DFT results

According to rSCAN, CuRu3 (R-3m) has an average DOS within approximately ±0.2 eV of the Fermi level of 0.849 states/eV per atom.
According to PBE, LiPdAl2 (Fm-3m) has an average DOS within approximately ±0.2 eV of the Fermi level of 0.226 states/eV per atom and a Fermi-surface average of vF of 10.71 10⁵ m/s.
According to PBE, V2PtNiSi2 (R3m) has an average DOS within approximately ±0.2 eV of the Fermi level of 0.913 states/eV per atom, a spin polarization near EF of 89.83 % and a maximum atom-resolved spin moment of 1.068 μ_B.
According to AM05, CuGaBTe4 (I-4) (-3% strain along [001], no Poisson relaxation) has an average DOS within approximately ±0.2 eV of the Fermi level of 0.390 states/eV per atom, an elastic strain energy of 4.083 meV/atom and a uniaxial stress (+ tensile, − compressive) of -1.735 GPa.
At the LAK level, ZrPt3Si3Ge (Pm) (+1% (001) biaxial strain) shows an average DOS within approximately ±0.2 eV of the Fermi level of 0.379 states/eV per atom.
According to SCAN, ordered W2Ga0.5Al0.5C (P-6m2) (uniaxially strained by +0.5% along [0001]) has an average DOS within approximately ±0.2 eV of the Fermi level of 0.528 states/eV per atom.
According to WC, HgZnAl6 (P4/mmm) (-1.2% biaxial strain in the (110) plane) has an average DOS within approximately ±0.2 eV of the Fermi level of 0.358 states/eV per atom.
At the PBEsol level, W2Ti (I4/mmm) shows an average DOS within approximately ±0.2 eV of the Fermi level of 0.940 states/eV per atom, a Fermi-surface average of vF of 4.453 10⁵ m/s, a Drude plasma energy ħω_p averaged over directions of 6.412 eV, a Drude plasma frequency for light polarized in the basal plane of 7.129 eV, an intraband plasma frequency ωp (E ∥ c) of 4.661 eV and a mean ρ0 × λ over crystal directions of 6.613 10⁻¹⁶ Ω m².
According to SCAN, YReFe2Si2 (Cmmm) (with the lattice vectors of YReRu2Si2) has an average DOS within approximately ±0.2 eV of the Fermi level of 0.715 states/eV per atom, a spin polarization near EF of -19.21 % and a maximum atom-resolved spin moment of 2.495 μ_B.
At the PBE level, InPt2 (Fd-3m) shows an average DOS within approximately ±0.2 eV of the Fermi level of 0.788 states/eV per atom, a Hill shear modulus of 29.50 GPa, a Young's modulus (Voigt–Reuss–Hill average) of 83.01 GPa, a second-order elastic constant C11 of 166.7 GPa, a second-order elastic constant C12 of 139.8 GPa and a second-order elastic constant C44 of 49.52 GPa.
At the PBEsol level, MoGeSi (I4mm) (+1.2% (110) biaxial strain) shows an average DOS within approximately ±0.2 eV of the Fermi level of 0.146 states/eV per atom, an elastic strain energy of 5.931 meV/atom and a half-trace of the in-plane stress tensor (compression negative) of 5.510 GPa.
At the PBE level, NbSiC2 (R3m) (+1.5% strain along [1-100], no Poisson relaxation) shows an average DOS within approximately ±0.2 eV of the Fermi level of 0.445 states/eV per atom and a Fermi-surface average of vF of 3.502 10⁵ m/s.
At the r2SCAN level, CdSc2PbO6 (P-6m2) shows an average DOS within approximately ±0.2 eV of the Fermi level of 0.104 states/eV per atom.
According to r2SCAN, BiFeO3 (R3c) (ε_biax = -1.5% in the (0001) plane, all other strains zero) (remark: not the ground state) has an average DOS within approximately ±0.2 eV of the Fermi level of 0.340 states/eV per atom, a spin polarization near EF of -39.13 % and a maximum atom-resolved spin moment of 3.597 μ_B. Experiment gives unstrained BiFeO3 (rhombohedrally distorted perovskite, R3c) an ordered moment of 4.11 μB (single crystal, for Fe).
According to PBEsol, CrFeCo4Ge2 (R-3m) (remark: doubtful) has an average DOS within approximately ±0.2 eV of the Fermi level of 0.533 states/eV per atom and a spin polarization near EF of 26.10 %.
At the PBEsol level, AlNbCo6 (P4/mmm) shows an average DOS within approximately ±0.2 eV of the Fermi level of 1.217 states/eV per atom, a spin polarization near EF of -27.45 % and a maximum atom-resolved spin moment of 0.795 μ_B.
According to PBE, Na5PF2 (P4/mmm) (pressure: 12 GPa) has an average DOS within approximately ±0.2 eV of the Fermi level of 0.105 states/eV per atom.
At the LDA level, ZrP2 (P6/mmm) shows an average DOS within approximately ±0.2 eV of the Fermi level of 0.615 states/eV per atom.
At the PBE level, ordered CdS0.25Se0.75 (Pmmm) (remark: doubtful) shows an average DOS within approximately ±0.2 eV of the Fermi level of 0.123 states/eV per atom.
According to PBEsol, CoPtB (Ima2) has an average DOS within approximately ±0.2 eV of the Fermi level of 0.856 states/eV per atom, a spin polarization near EF of -37.82 % and a maximum atom-resolved spin moment of 0.615 μ_B.
According to LDA, HfCu2Al (P4mm) (with the lattice vectors of TiCu2Al) has an average DOS within approximately ±0.2 eV of the Fermi level of 0.553 states/eV per atom and a Fermi-surface average of vF of 4.636 10⁵ m/s.
At the LDA level, Zr2WMoN4 (Cm) shows an average DOS within approximately ±0.2 eV of the Fermi level of 0.320 states/eV per atom.
According to r2SCAN, face-centered cubic Ir has an average DOS within approximately ±0.2 eV of the Fermi level of 0.893 states/eV per atom, a Fermi-surface average of vF of 8.037 10⁵ m/s and a temperature of fusion (T_fus) of 2332 K. Experimentally, it has a melting point of 2454 °C (fcc).
At the PBE level, TiSi (Cmmm) (+1% (001) biaxial strain) shows an average DOS within approximately ±0.2 eV of the Fermi level of 0.585 states/eV per atom, an elastic strain energy of 1.650 meV/atom and a half-trace of the in-plane stress tensor (compression negative) of 1.961 GPa.